Simulation summary

monoclinic TaWSe₄ (C2/m) was studied in PBE+D3(BJ), where its cell length a equals 25.93 Å, its b-axis lattice constant equals 3.353 Å, its c lattice constant equals 5.811 Å, its calculated density equals 9.178 g cm⁻³, its mean NN distance equals 2.550 Å and its lattice angle β of the conventional cell equals 102.9 degrees. In experiments on W0.50Ta0.50Se2 (alloy, CdCl2 type, R-3m), the density is 8.999 g/cm³ (powder, X-ray density). Sb at the S position (Sb(S)) (site 4 of 4) in trigonal ZrSnS₄ (P3m1) (1 in 16) was studied in PBE+D3(BJ), where its cell length a equals 3.655 Å, its c lattice constant equals 11.82 Å, its average of the 3 shortest interatomic distances from the doping site equals 2.919 Å and its change in cell volume per atom equals 1.936 %. Within r2SCAN, Al at the Ge position (Al(Ge)) in orthorhombic NbTi₃Si₂Ge₂ (Pmmm) (25% Al) is found to have a cell length a of 3.643 Å, a b-axis lattice constant of 4.407 Å, a c lattice constant of 7.682 Å, an average of the 12 shortest interatomic distances from the doping site of 2.815 Å and a change in cell volume per atom of -0.986 %. NaTl-type LiZn (Fd-3m) was studied in PBEsol, where its cell length a equals 6.073 Å, its calculated density equals 4.290 g cm⁻³, its mean NN distance equals 2.630 Å and its minimum atomic pair distance r_min equals 2.630 Å. In the lab, LiZn (Fd-3m) shows a = 6.222 Å (NaTl type (B32)). Within r2SCAN, Hf₂CSn MAX phase (P6₃/mmc) is found to have a cell length a of 3.327 Å and a c lattice constant of 14.42 Å. Experiment gives it a = 3.32, c = 14.388 Å. Within PBE, B at the Ge position (B(Ge)) (site 2 of 5) in orthorhombic ordered Si₀.₁₂₅Ge₀.₈₇₅ (Amm2) (1 in 28) is found to have a cell length a of 4.006 Å, a b-axis lattice constant of 8.015 Å, a c lattice constant of 11.30 Å, an average of the 4 shortest interatomic distances from the doping site of 2.156 Å and a change in cell volume per atom of -3.553 %. Within PBEsol, Mn at the Li position (Mn(Li)) in rhombohedral LiH (R-3m) (under -2.4% of biaxial strain in the (111) plane, 1 in 27) is found to have a cell length a of 2.747 Å, an average of the 6 shortest interatomic distances from the doping site of 1.711 Å and a change in cell volume per atom of -0.634 %. Within PBEsol, monoclinic TiSi₂ (C2/c) is found to have a cell length a of 3.517 Å, a b-axis lattice constant of 13.35 Å and a c lattice constant of 3.556 Å. Within rev-vdW-DF2, Sn5S3Se7 (P3m1) is found to have a cell length a of 3.812 Å. Mg at the Ga position (Mg(Ga)) (site 3 of 4) in monoclinic ordered In₀.₅Ga₀.₅Se (Pm) (1 in 8) was studied in PBE+D3(BJ), where its cell length a equals 8.363 Å, its b-axis lattice constant equals 3.926 Å, its c lattice constant equals 13.63 Å, its average of the 4 shortest interatomic distances from the doping site equals 2.609 Å and its change in cell volume per atom equals 0.170 %. orthorhombic Mg₆SiGe₂ (Immm) was studied in PBE, where its cell length a equals 4.532 Å, its b-axis lattice constant equals 6.393 Å, its c lattice constant equals 13.57 Å, its calculated density equals 2.697 g cm⁻³, its mean NN distance equals 2.763 Å and its minimum atomic pair distance r_min equals 2.757 Å. Within PBE, As at the Te position (As(Te)) in rhombohedral PbSnSTe (R3m) (1 in 7) is found to have a cell length a of 4.358 Å, a c lattice constant of 21.40 Å, an average of the 6 shortest interatomic distances from the doping site of 2.995 Å and a change in cell volume per atom of -3.884 %. orthorhombic Sr₂Cu₂SiGe (Pmm2) was studied in PBEsol, where its cell length a equals 4.102 Å, its b-axis lattice constant equals 4.608 Å and its c lattice constant equals 7.101 Å. Within PBEsol, Si at the P position (Si(P)) (next to 4 Al) in tetragonal InAlPSb (P-4m2) (1 in 8) is found to have a cell length a of 4.223 Å, a c lattice constant of 12.19 Å, an average of the 4 shortest interatomic distances from the doping site of 2.473 Å and a change in cell volume per atom of 0.574 %. Se at the Sb position (Se(Sb)) (site 2 of 5) in monoclinic AlB₄Sb₅ (Cm) (1 in 15) was studied in PBE, where its cell length a equals 6.628 Å, its b-axis lattice constant equals 3.824 Å, its c lattice constant equals 16.14 Å, its average of the 4 shortest interatomic distances from the doping site equals 2.276 Å and its change in cell volume per atom equals -0.863 %. Ca at the La position (Ca(La)) (site 1 of 3) in monoclinic Cs₃La₃Si₂I₄ (Cc) (1 in 6) was studied in PBE, where its cell length a equals 10.17 Å, its b-axis lattice constant equals 14.62 Å, its c lattice constant equals 15.59 Å, its average of the 2 shortest interatomic distances from the doping site equals 3.032 Å and its change in cell volume per atom equals -0.145 %. Within PBE, rhombohedral LaSbRu₂O₆ (R3) is found to have a cell length a of 5.730 Å and a c lattice constant of 13.15 Å. hexagonal Tl₃AsO₄ (P6₃) was studied in PBE, where its cell length a equals 9.116 Å and its c lattice constant equals 5.366 Å. Experiment gives it a = 8.526, c = 5.238 Å (single crystal, 298 K, single-crystal X-ray diffraction). Within PBE, Fe6Co5Ni (Pmmm) is found to have a cell length a of 2.855 Å, a b-axis lattice constant of 5.692 Å and a c lattice constant of 8.507 Å. Pb at the Bi position (Pb(Bi)) in rhombohedral BiSbTe₃ (R3m) (1 in 7) was studied in rVV10, where its cell length a equals 4.434 Å, its c lattice constant equals 31.08 Å, its average of the 6 shortest interatomic distances from the doping site equals 3.273 Å and its change in cell volume per atom equals -0.481 %. Within PBE, hcp La (P6₃/mmc) is found to have a cell length a of 3.787 Å, a c lattice constant of 6.068 Å, a calculated density of 6.122 g cm⁻³, a mean NN distance of 3.740 Å and a minimum atomic pair distance r_min of 3.740 Å. Experiment gives La (hexagonal close packed, P63/mmc) a density of 6.145 g/cm³ (298 K). Si at the P position (Si(P)) (site 2 of 3) in rhombohedral In₃Ga₂P₃As₂ (R3m) (16.7% Si) was studied in PBE, where its cell length a equals 4.145 Å, its c lattice constant equals 51.47 Å, its average of the 4 shortest interatomic distances from the doping site equals 2.642 Å and its change in cell volume per atom equals 0.627 %. Within PBEsol, F at the O position (F(O)) (site 1 of 4) in monoclinic ordered Ge₀.₅Si₀.₅O₂ (P2₁) (1 in 16) is found to have a cell length a of 5.018 Å, a c lattice constant of 7.363 Å and an average of the 2 shortest interatomic distances from the doping site of 2.102 Å. half-Heusler TiPtGe (F-43m) was studied in PBE, where its cell length a equals 5.987 Å. Measurements on it find a = 5.935 Å (powder, diffraction).